Computed values

At the HSE level, hexagonal SiSn (space group P6<sub>3</sub>mc) ((0001) biaxial strain, ε = +2%) shows a unit cell dimension a of 4.331 Å, a unit-cell parameter c of 27.56 Å, a mass per unit volume of 4.357 g/cm3, an average nearest-neighbor distance ⟨d<sub>NN</sub>⟩ of 2.609 Å, a min. Sn–1NN distance of 2.604 Å and a maximum distance from Sn to its first-shell neighbors of 2.637 Å.
Experimentally, unstrained Ag2SiS3 (monoclinic, P21/c) has a density of 4.3988 g/cm³ (calculated from X-ray cell). According to r²SCAN, monoclinic Ag<sub>2</sub>SiS<sub>3</sub> (space group Cc) (-1% [010] uniaxial strain) has a unit cell dimension a of 6.642 Å, a lattice parameter b of 12.22 Å, a unit-cell parameter c of 6.458 Å, a mass per unit volume of 4.450 g/cm3, an average nearest-neighbor distance ⟨d<sub>NN</sub>⟩ of 2.243 Å and a min. Ag–1NN distance of 2.507 Å.
According to r²SCAN, BaRhSiGe2 (space group Fmm2) has a unit cell dimension a of 6.379 Å, a lattice parameter b of 6.402 Å, a unit-cell parameter c of 10.09 Å, a mass per unit volume of 6.669 g/cm3, an average nearest-neighbor distance ⟨d<sub>NN</sub>⟩ of 2.636 Å and a mean interatomic distance between germanium and its 4 nearest neighbouring atoms of 2.622 Å.
At the r²SCAN level, SnGe2 (space group P-3m1) (-1% biaxial strain in the (0001) plane) shows a unit cell dimension a of 4.191 Å, a unit-cell parameter c of 10.42 Å, a mass per unit volume of 5.533 g/cm3, an average nearest-neighbor distance ⟨d<sub>NN</sub>⟩ of 2.505 Å, a min. Ge–1NN distance of 2.457 Å and a maximum distance from Ge to its first-shell neighbors of 2.601 Å.
According to r²SCAN, SiC2N4 (space group Pn-3m) (at 1 GPa) has a unit cell dimension a of 6.622 Å, a mass per unit volume of 1.237 g/cm3, an average nearest-neighbor distance ⟨d<sub>NN</sub>⟩ of 1.265 Å, a min. N–1NN distance of 1.198 Å, a maximum distance from N to its first-shell neighbors of 1.198 Å and a volume change of -0.883 %.
According to r²SCAN, VInO2 (space group R-3m) has a unit cell dimension a of 2.990 Å, a unit-cell parameter c of 20.09 Å, a mass per unit volume of 6.335 g/cm3 and an average nearest-neighbor distance ⟨d<sub>NN</sub>⟩ of 2.088 Å.
According to HSE, monoclinic Rb<sub>4</sub>HCl<sub>2</sub>Br (space group P2/m) has a unit cell dimension a of 8.132 Å, a lattice parameter b of 4.700 Å, a unit-cell parameter c of 8.150 Å, a mass per unit volume of 2.790 g/cm3, an average nearest-neighbor distance ⟨d<sub>NN</sub>⟩ of 3.285 Å and a cell angle beta (conventional cell) of 109.4 °.
When TaNO (C2/m) is measured, a = 12.931, b = 3.874, c = 6.698 Å (powder X-ray diffraction, on the paper's own axes). At the r²SCAN level, γ-TaNO ((100) biaxial strain, ε = +2.4%) shows a unit cell dimension a of 12.85 Å, a lattice parameter b of 3.950 Å, a unit-cell parameter c of 6.883 Å, a mass per unit volume of 8.486 g/cm3, an average nearest-neighbor distance ⟨d<sub>NN</sub>⟩ of 1.953 Å and a min. N–1NN distance of 1.898 Å.